First-principles data

Q: What does PBEsol give for HfSiO4 (F-43m)?
A: The average high-frequency dielectric constant is 2.235.
Experiment gives HfSiO4 (phase not stated) an electronic permittivity of 3.8.

Q: What does PBE give for 3C-SiC?
A: The average high-frequency dielectric constant is 6.956, the n_avg (long-wavelength limit, mean over directions) is 2.637 and the birefringence (ne − no) is 0.000.
When it is measured, the electronic permittivity is 6.52 (3C) and the refractive index is 2.63 (3C (β), at 671 nm, approximate). When SiC (hexagonal (synthetic moissanite), P63mc) is measured, the size of the birefringence is 0.043 (single crystal, at 589 nm).

Task: estimate the PBE result for HfNiSi (F-43m) (-2.25% biaxial strain in the (001) plane, other dimensions held) (remark: doubtful).
Answer: average high-frequency dielectric constant 19.43 and n_avg (long-wavelength limit, mean over directions) 4.408

Task: estimate the PBEsol result for HfZrO3Se (Pmm2, #25) (remark: doubtful).
Answer: average high-frequency dielectric constant 7.728 and n_avg (long-wavelength limit, mean over directions) 2.780

Task: estimate the PBE result for MgPb2S2Se (Immm, #71) ((001) in-plane biaxial strain of -1.2%) (remark: doubtful).
Answer: average high-frequency dielectric constant 11.85 and n_avg (long-wavelength limit, mean over directions) 3.442

Task: estimate the PBE result for BaPbO2 (P4/mmm, #123) (remark: doubtful).
Answer: average high-frequency dielectric constant 8.473

Task: estimate the PBE result for Al2B3N4P (Imm2, #44) (shear strain of +2.25% between the [001] and [100] directions) (remark: doubtful).
Answer: average high-frequency dielectric constant 6.233 and n_avg (long-wavelength limit, mean over directions) 2.497

Q: What does PBEsol give for ScBAlN3 (P3m1, #156) (remark: doubtful)?
A: The average high-frequency dielectric constant is 9.443 and the n_avg (long-wavelength limit, mean over directions) is 3.073.

Q: What does PBEsol give for YScGaN3 (P3m1, #156) (in the YScInN3 lattice)?
A: The average high-frequency dielectric constant is 10.07, the n_avg (long-wavelength limit, mean over directions) is 3.173 and the lowest q = 0 optical phonon frequency ν_opt (minus sign if imaginary) is 18.99 cm-1.

Q: What does LDA give for MgS (F-43m, #216)?
A: The average high-frequency dielectric constant is 4.154, the n_avg (long-wavelength limit, mean over directions) is 2.038 and the birefringence (ne − no) is 0.000.
In experiments on MgS (B1, Fm-3m), the refractive index is 2.271 (at 589 nm). In experiments on MgS (rock-salt, Fm-3m), the electronic permittivity is 5.11.

Task: estimate the PBE result for ScAlO3 (Cm).
Answer: average high-frequency dielectric constant 4.023 and n_avg (long-wavelength limit, mean over directions) 2.006

Q: What does r²SCAN give for Ge3Hf3N8 (P-6)?
A: The average high-frequency dielectric constant is 5.447 and the n_avg (long-wavelength limit, mean over directions) is 2.334.

Task: estimate the RPBE+D4 result for AlAs (F-43m) (on the lattice of AlP).
Answer: average high-frequency dielectric constant 8.727, n_avg (long-wavelength limit, mean over directions) 2.954 and birefringence (ne − no) 0.000
Experimentally, unstrained AlAs (sphalerite, F-43m) has a refractive index of 3.2 (at 540 nm). Experimentally, unstrained AlAs (zinc-blende, F-43m) has an electronic permittivity of 8.2.

Q: What does PBE+D3 give for AlN (Fm-3m)?
A: The average high-frequency dielectric constant is 5.167.
Experimentally, AlN (P63mc) has an electronic permittivity of 4.6.

Task: estimate the r²SCAN result for Sc5InN6 (P2/m, #10) (remark: doubtful).
Answer: average high-frequency dielectric constant 8.924 and n_avg (long-wavelength limit, mean over directions) 2.987

Q: What does PBEsol give for Ba2ZrSnO6 (Fm-3m)?
A: The average high-frequency dielectric constant is 4.649, the n_avg (long-wavelength limit, mean over directions) is 2.156 and the birefringence (ne − no) is 0.000.

Q: What does PBEsol give for NaSbF6 (Fm-3m, #225) (ε_[110] = +1.6%, uniaxial)?
A: The average high-frequency dielectric constant is 1.749, the n_avg (long-wavelength limit, mean over directions) is 1.323 and the lowest q = 0 optical phonon frequency ν_opt (minus sign if imaginary) is -29.64 cm-1.

Q: What does PBE give for rock-salt ZnO?
A: The average high-frequency dielectric constant is 5.530.
In the lab, ZnO (wurtzite, P63mc) shows an electronic permittivity of 3.7 (298 K).

Q: What does PBEsol give for Sc4GaN5 (R-3m, #166) (remark: doubtful)?
A: The average high-frequency dielectric constant is 10.78 and the n_avg (long-wavelength limit, mean over directions) is 3.284.

Task: estimate the PBE+D3(BJ) result for WMoS2Se2 (P-6m2, #187) (ε_[1-100] = +0.75%, uniaxial) (remark: doubtful).
Answer: average high-frequency dielectric constant 13.07 and n_avg (long-wavelength limit, mean over directions) 3.616

Task: estimate the r²SCAN+D3(BJ) result for Janus SnSSe (P3m1).
Answer: average high-frequency dielectric constant 8.862

Q: What does PBE give for Ga2PAs (P-4m2) (+1.5% shear strain between [110] and [001]) (remark: doubtful)?
A: The average high-frequency dielectric constant is 12.83 and the n_avg (long-wavelength limit, mean over directions) is 3.582.

Q: What does PBE give for w-BN (P63mc)?
A: The average high-frequency dielectric constant is 4.607.
Experimentally, BN (F-43m) has an electronic permittivity of 4.5.

Q: What does PBEsol give for cubic diamond (C) (at p = 1.5 GPa)?
A: The average high-frequency dielectric constant is 5.868, the n_avg (long-wavelength limit, mean over directions) is 2.422 and the birefringence (ne − no) is 0.000.
Measurements on C (diamond, Fd-3m) at ambient pressure find an electronic permittivity of 5.7 (square of refractive index) and a refractive index of 2.4 (293 K). Measurements on C (graphite, P63/mmc) at ambient pressure find a size of the birefringence of 0.5 (single crystal).

Task: estimate the PBE result for zinc-blende BP.
Answer: average high-frequency dielectric constant 9.157, n_avg (long-wavelength limit, mean over directions) 3.026 and birefringence (ne − no) 0.000
Measurements on it find an electronic permittivity of 8.2 (zinc-blende) and a refractive index of 3.1 (at 589 nm).

Task: estimate the PBE result for Cu3TeS3Cl (R3m) (-0.5% biaxial strain in the (11-20) plane) (remark: doubtful).
Answer: average high-frequency dielectric constant 10.33 and n_avg (long-wavelength limit, mean over directions) 3.214

Task: estimate the PBEsol result for In2AlP2As (Cm) (-2% uniaxial strain along [010]) (remark: doubtful).
Answer: average high-frequency dielectric constant 11.06 and n_avg (long-wavelength limit, mean over directions) 3.326

Q: What does PBE give for K2VAsO6 (Fm-3m, #225) (at p = 9 GPa) (remark: doubtful)?
A: The average high-frequency dielectric constant is 8.255 and the n_avg (long-wavelength limit, mean over directions) is 2.873.

Task: estimate the PBE result for defect chalcopyrite ZnIn2Se4 (remark: doubtful).
Answer: average high-frequency dielectric constant 7.779 and n_avg (long-wavelength limit, mean over directions) 2.789
In experiments on ZnIn2Se4 (I-4), the electronic permittivity is 6.84 (film, nanostructure, transmittance and reflectance).

Task: estimate the PBEsol result for cubic CdS (F-43m, #216) (at p = 4 GPa) (remark: doubtful).
Answer: average high-frequency dielectric constant 6.435 and n_avg (long-wavelength limit, mean over directions) 2.537
In the lab, CdS (hawleyite, F-43m) at ambient pressure shows a refractive index of 2.5 (at 589 nm). In the lab, CdS (zincblende, F-43m) at ambient pressure shows an electronic permittivity of 5.27.

Task: estimate the PBE+D3 result for LuF3 (P-3m1) (at 12 GPa).
Answer: average high-frequency dielectric constant 2.441, n_avg (long-wavelength limit, mean over directions) 1.562 and birefringence (ne − no) 0.010
Experimentally, LuF3 (Pnma) at ambient pressure has an electronic permittivity of 2.529 (along a, 295 K, polarized infrared reflectance) and a refractive index of 1.525 (at 589 nm, only one index listed).

Q: What does PBE give for YAlB2N4 (Pm, #6) (remark: doubtful)?
A: The average high-frequency dielectric constant is 6.065 and the n_avg (long-wavelength limit, mean over directions) is 2.463.